At the r²SCAN level, TaW5Mo4 (#123) (+3% equibiaxial strain in (001), other strain components zero) shows a 589 nm reflectivity of 56.93 %, a n(589 nm) of 3.725, an Im(ñ) at 589 nm of 3.503, a n(193 nm) of 0.997 and an Im(ñ) at 193 nm of 3.098.
As measured, MoCo3 (P63/mmc) has a formation enthalpy of -21.2 kJ/mol (298 K, solid-electrolyte emf data). According to RPA@PBEsol, MoCo3 (#187) (remark: doubtful: it includes the strain energy of another functional's geometry) has a formation enthalpy of 0.19 eV/atom.
At the MS1 level, PtZn7Ag (#42) shows a DOS near E_F (about ±0.2 eV) of 0.241 states/eV per atom.
In the lab, Ni3Al (Pm-3m) shows an ordered moment of 0.075 μB (cubic Cu3Au type (L1_2), for Ni, magnetisation). According to r²SCAN, gamma′-trinickel aluminide has a DOS near E_F (about ±0.4 eV) of 0.621 states/eV per atom, a spin polarization near the Fermi level of -50.46 % and a highest spin magnetic moment among all atomic sites of 0.327 μB.
According to r²SCAN, Mo2Co3Al (#65) has a DOS near E_F (about ±0.2 eV) of 0.694 states/eV per atom.
Experiment gives KTaO3 (Pm-3m) at ambient pressure a volume of 12.69 Å³/atom (298 K, diffraction). At the GGA-PBEsol level, KTaO3 (potassium tantalum oxide) (#62) (3 GPa) shows a V/N of 14.4 Å^3/atom.
At the SevenNet-l3i5 (machine-learned potential) level, SrPtZn4 (P-6m2) shows a Hill shear modulus of 18.96 GPa, a Hill-averaged Young's modulus of 52.01 GPa, a second-order elastic constant C11 of 76.35 GPa, a second-order elastic constant C12 of 52.49 GPa, a second-order elastic constant C13 of 61.47 GPa and a second-order elastic constant C33 of 136.0 GPa.
According to GGA-PBEsol, BaLa2Fe (#166) has a formation enthalpy of 0.17 eV/atom.
According to r²SCAN, Y7Ir2Te2 (#44) (biaxially strained by +1.5% in the (010) plane) has an a of 4.026 angstrom, a length of lattice vector b of 15.53 angstrom, a length of lattice vector c of 9.670 angstrom, a ρ_calc of 6.932 g cm⁻³, an average distance from each atom to its closest neighbor of 2.964 angstrom and a shortest center-to-vertex distance in the Ir coordination polyhedron of 2.872 angstrom.
At the GGA-PBEsol level, MoOs3 (#59) (biaxially strained by +0.75% in the (100) plane) shows a V/N of 14.4 Å^3/atom.
According to r²SCAN, LiLu2NbO6 (#14) (biaxially strained by -1.6% in the (010) plane) has a total energy per atom referenced to zero strain of 3.168 meV atom⁻¹ and a mean biaxial stress (tension positive) of -2.783 GPa.
At the SevenNet-l3i5 (machine-learned potential) level, L12 ZrPt3 (Pm-3m) shows a B_0 of 221 GPa.
According to rev-vdW-DF2, Sn3S3Se2Te (#156) has a formation enthalpy of -0.35 eV/atom.
According to GGA-PBEsol, TiPdSi2 (#47) (remark: without LO-TO splitting) has a top zone-centre optical mode of 356 cm^-1.
According to HSE06+D3(BJ), Zr2NbWS8 (Imm2) has a DOS near E_F (about ±0.4 eV) of 0.158 states/eV per atom.
According to SevenNet-l3i5 (machine-learned potential), Al6P2AsSb3 (P3m1) has a B_0 of 57 GPa.
At the HSE level, Nb3Ti2Mo2 (R-3m) shows a calculated band gap E_g of 0.00 eV.
At the r²SCAN level, ordered Ga0.625Al0.375Sb0.75As0.25 (#8) shows a ρ_calc of 4.959 g cm⁻³, an average distance from each atom to its closest neighbor of 2.583 angstrom, an a of 14.12 angstrom, a length of lattice vector b of 4.274 angstrom, a length of lattice vector c of 14.77 angstrom and an interaxial angle β in the conventional cell of 100.2 °.
At the r2SCAN+D3(BJ) level, C4N5S3 (#2) (-1% uniaxial deformation along [010]) shows a DOS near E_F (about ±0.4 eV) of 0.184 states/eV per atom.
According to mTASK, BaAgAlF6 (#149) (6 GPa) has a median optical excitation energy of 19.86 eV.
In the lab, Nd2CN2O2 (P-3m1) shows a = 3.884, c = 8.311 Å (powder X-ray diffraction). According to GGA-PBEsol, Nd2CN2O2 (#164) has an a of 3.832 angstrom, a length of lattice vector c of 8.222 angstrom, a ρ_calc of 5.724 g cm⁻³ and an average distance from each atom to its closest neighbor of 1.847 angstrom.
According to HSEsol, AgCd2AlS4 (#39) has a calculated band gap E_g of 1.92 eV.
According to HSE, Re3Ge (Pm-3n) has a lowest zone-centre optic mode frequency (negative when imaginary) of -71.30 cm^-1.
According to SevenNet-0 (machine-learned potential), Ca2HfO4 (#139) has a V/N of 14.5 Å^3/atom.